Calculated properties

compound	symmetry	case	theory	remark	result	lab value
scandium indium aluminum nitride (Sc$_3$InAlN$_5$)	Imm2	(001) plane strained biaxially by +1.5%	DFT (PBE)	-	atomic volume 11.5 Å3/atom	-
tantalum niobium molybdenum phosphide (TaNbMoP$_3$)	P3m1	-	PET-OMat-S (machine-learned potential)	-	G$_{VRH}$ 124.3 GPa; polycrystalline Young's modulus (Hill) 307.6 GPa; elastic stiffness constant C$_{11}$ 284.5 GPa; elastic stiffness constant C$_{12}$ 111.2 GPa; elastic stiffness constant C$_{13}$ 141.1 GPa; elastic stiffness constant C$_{33}$ 450.8 GPa	-
lanthanum copper oxide (La$_2$CuO$_4$)	Cmce	-	SCAN	-	density of states N(E) averaged over approximately E$_F$ ± 0.4 eV 0.143 states/eV per atom	-
ScIn2GaN4	Cmmm	-	DFT (PBE)	doubtful	direction-averaged hole mass m$_h$ (harmonic mean) 0.555 m₀	-
YBaCuFeO5	P4mm	-	DFT (PBE)	-	atomic volume 13.2 Å3/atom	-
cobalt germanide (Co$_2$Ge)	Pnma	-	SCAN	-	density of states N(E) averaged over approximately E$_F$ ± 0.4 eV 0.694 states/eV per atom; spin polarization near the Fermi level -39.21 %; highest spin moment of any atom 1.214 μ_B	-
In2BiSe4	P4/nnc	-	SevenNet-l3i5 (machine-learned potential)	-	formation energy -0.48 eV atom⁻¹	-
Si$_5$C$_3$Ge$_2$	I$\bar{4}$m2	(001) plane strained biaxially by -1.5%	DFT (r2SCAN)	-	out-of-plane strain normal to (001) 1.242 %	-
intermetallic Pt$_3$Au	Pm$\bar{3}$m	in the unit cell of Fe$_3$Au	EAM (force field)	-	G$_{VRH}$ 78.98 GPa; polycrystalline Young's modulus (Hill) 226.3 GPa; elastic stiffness constant C$_{11}$ 611.9 GPa; elastic stiffness constant C$_{12}$ 532.1 GPa; elastic stiffness constant C$_{44}$ 124.4 GPa; Hill-averaged Poisson ratio 0.432	-
D022 NbAl3	I4/mmm	-	DFT (LDA)	-	softest optical mode frequency at q = 0 (negative if unstable) 173.0 cm-1	-
PtNi3Si4	Pm	+1.5% biaxial strain in the (001) plane, other dimensions held	DFT (PBEsol)	-	density of states N(E) averaged over approximately E$_F$ ± 0.2 eV 0.270 states/eV per atom; strain energy per atom 7.346 meV/atom; mean biaxial stress (tension positive) 6.116 GPa	-
Hf$_2$ZrGeO$_8$	P$\bar{4}$m2	at 1.5 GPa	AM05+U	-	calculated bandgap energy 1.22 eV	-
intermetallic RhCu	Pm$\bar{3}$m	-	DFT (r2SCAN)	-	density of states N(E) averaged over approximately E$_F$ ± 0.2 eV 0.669 states/eV per atom; average v$_F$ 4.837 10⁵ m/s; spin polarization near the Fermi level -68.01 %; highest spin moment of any atom 1.006 μ_B	-
zinc-blende ScN	F$\bar{4}$3m	-	hybrid DFT (HSE06)	-	calculated bandgap energy 3.62 eV	ScN (rock salt, Fm-3m): band gap = 1.2 eV (ARPES)
Ag$_8$O$_3$S	P$\bar{4}$2m	-	DFT (PBE)	doubtful: it includes the strain energy of another functional's geometry	formation energy -0.04 eV atom⁻¹	-
HfZrGe2O8	Cm	-	RPBE	doubtful	direction-averaged hole mass m$_h$ (harmonic mean) 4.695 m₀	-